DFT results

When MnCo5Ga6 in Immm is calculated with DFT (r2SCAN), the ratio of the second-greatest to the greatest of the three principal plasma energies is 0.61, the share of sunlight that a flat surface absorbs is 48 %, the transmittance of daylight through a film 200 nm thick is 0.00 %, the plasmonic quality −ε1/ε2 at 555 nm is 0.00, the reflectance at 555 nm is 48 % and the contrast of the reflectance between polarisations at 555 nm is 6 points.
When YMoO3 in Pnma is calculated with r2SCAN+U+rVV10, the lowest optical vibration at Γ is 66 cm⁻¹.
We ran DFT (r2SCAN) on Zn2Ge3O8 in C2/m and found that its density is 5.83 g/cm³, its energy above competing phases is 35 meV/atom and its cohesive energy is 4.62 eV/atom. As measured, Zn2Ge3O8 (ordered spinel, P4332) has a density of 5.72 g/cm³ (X-ray density).
When spinel ZnIn2O4 in Fd-3m is calculated with hybrid DFT (HSE06), the energy of formation is -1.58 eV/atom.
When the (131) Y6C2O2N surface in C2/m is calculated with DFT (r2SCAN), the work function is 2.35 eV.
We ran DFT (r2SCAN) on Sr2Pt4ZnSi3 in P-4m2 and found that its rise of the highest Raman-active line for 1% of linear compression is 15.4 cm⁻¹.
When LiNbO2 in P63/mmc is calculated with DFT (r2SCAN), the net moment is 0.00 μB/atom.
We ran DFT (r2SCAN) on ScZrGe4 in Pmmn and found that its volume is 18.2 Å³/atom.
When ScAlB3 in Cmcm is calculated with Meep, on r2SCAN, the wire-grid extinction ratio at 365 nm is 30.3 dB and the wire-grid transmittance at 365 nm is 65 %.
We ran r2SCAN+U on Na2Ni3O6 in C2/m and found that its largest atomic moment is 1.66 μB, its magnetisation is 0.00 T and its lead of parallel spins over the best other order is -5 meV per magnetic atom.
When Ni5Os2 in C2/c is calculated with DFT (r2SCAN), the bulk modulus is 282 GPa.
When ordered BeGe0.5Si0.5As2 in I-4 is calculated with ensemble Monte Carlo (on r2SCAN's valleys corrected by HSE06), the fall of the electrons' velocity between the field of its maximum and twice that field is 12 %, the maximum drift velocity of electrons is 1.00 10⁷ cm/s, the field at which electrons reach 90% of their maximum velocity is 17 kV/cm, the electron mobility along the field by Monte Carlo is 1100 cm²/(V s), the mean energy of electrons at 100 kV/cm is 0.377 eV and the mean velocity of electrons over their first 50 nm at 100 kV/cm is 1.49 10⁷ cm/s.
When LiSi2N3 in Cmc21 (temperature: 300) is calculated with hybrid DFT (HSE06), the lattice thermal conductivity in its best direction at 300 K by the Boltzmann equation in HSE06 is 68.90 W/(m K), the mean lattice thermal conductivity with one isotope of each element at 300 K by the Boltzmann equation in HSE06 is 64.71 W/(m K), the share of the heat-carrying phonons' scattering that is by four-phonon collisions at 300 K by the Boltzmann equation in HSE06 is 6.7 %, the free path beyond which half of the heat is carried at 300 K by the Boltzmann equation in HSE06 is 134.5 nm, the lattice thermal conductivity along a at 300 K by the Boltzmann equation in HSE06 is 50.15 W/(m K) and the lattice thermal conductivity along b at 300 K by the Boltzmann equation in HSE06 is 68.90 W/(m K).
When the (02-21) surface of Er2Fe3Al in R-3m is calculated with DFT (r2SCAN), the work function is 3.57 eV.
We ran r2SCAN+rVV10 on PtSiSb in Pbca and found that its density is 9.88 g/cm³, its energy above competing phases is -24 meV/atom and its cohesive energy is 5.10 eV/atom.
We ran DFT (r2SCAN) on La2Ga2Si3 in C2/m and found that its net moment is 0.00 μB/atom.
When In6MoO12 in R-3 is calculated with strained cells' stresses (r2SCAN), the longitudinal modulus, as AMSET was given it is 262 GPa.
We ran r2SCAN+U on MgFeO(BO3) in Pnma (remark: without LO-TO splitting) and found that its top optical phonon is 1416 cm-1.
We ran time-dependent r2SCAN on ordered In0.75Al1.25O3 in Ia-3d and found that its main peak of electron energy loss by TDDFT is 24.3 eV.
We ran DFT (r2SCAN) on the (20-21) Sc3Ni2In3 surface in P-62m (non-spin-polarized) and found that its surface energy is 1.30 J/m2.
When MnNi6Ge in P4/mmm is calculated with phonons alone in PBEsol, with the spins held in order, at 300 K, the phonon-limited mean free path of electrons at 300 K is 15.7 nm and the phonon-limited resistivity at 300 K is 9.56 μΩ cm.
We ran DFT (r2SCAN) on Ga7BN8 in Cm and found that its hydrostatic piezoelectric coefficient is 0.1 pC/N, its largest piezoelectric shear coefficient is 3.2 pC/N and its largest coupling of a shear thickness vibration is 1.6 %.
We ran hybrid DFT (HSE06) on Na2HgSnS4 in I-4 and found that its calculated band gap is 2.63 eV.
When Zr3Bi in I-4 is calculated with DFT (r2SCAN), the net moment is 0.00 μB/atom.
We ran r2SCAN+U on CoTe6O13 in R-3 and found that its volume is 14.4 Å³/atom. In experiments on it, the volume is 14.15 Å³/atom (298 K, diffraction).
We ran Boltzmann equation in r2SCAN on Mg3Se2S in Cc and found that its ratio of the best direction's lattice thermal conductivity to the worst's at 300 K by the Boltzmann equation in r2SCAN is 1.22, its lattice thermal conductivity in its worst direction at 300 K by the Boltzmann equation in r2SCAN is 11.61 W/(m K), its mean width of the phonons, as a share of their frequency, in r2SCAN at 300 K is 0.7 % and its mean lattice thermal conductivity at 300 K by the Boltzmann equation in r2SCAN is 12.84 W/(m K).
When ordered Hf0.8Zr0.2N in I4/m is calculated with DFT (r2SCAN), the density is 12.44 g/cm³, the energy above competing phases is 43 meV/atom, the cohesive energy is 7.40 eV/atom and the states at Fermi level is 0.30 per eV per atom.
When Mg3Ga2S6 in R3 is calculated with r2SCAN+rVV10, the bulk modulus is 44 GPa.
When CuBe2GaSe4 in I-42m is calculated with phonons at Γ and the response to a field (r2SCAN), the static permittivity, as AMSET was given it is 9.2 and the polar phonon's effective energy is 44 meV.
We ran r2SCAN+rVV10 on SrAsBr in P4/nmm and found that its energy of formation is -1.65 eV/atom.
We ran DFT (PBEsol) on AcPd2Ge2 in I4/mmm and found that its net moment is 0.00 μB/atom.
We ran DFT (r2SCAN) on Li2MgSnS4 in I-4 and found that its lattice thermal conductivity along a at 300 K by the Boltzmann equation in r2SCAN is 8.92 W/(m K), its lattice thermal conductivity along b at 300 K by the Boltzmann equation in r2SCAN is 8.92 W/(m K), its lattice thermal conductivity along c at 300 K by the Boltzmann equation in r2SCAN is 10.96 W/(m K), its free path beyond which half of the heat is carried at 300 K by the Boltzmann equation in r2SCAN is 89.2 nm, its mean lattice thermal conductivity with one isotope of each element at 300 K by the Boltzmann equation in r2SCAN is 10.02 W/(m K) and its share of the heat-carrying phonons' scattering that is by four-phonon collisions at 300 K by the Boltzmann equation in r2SCAN is 10.3 %.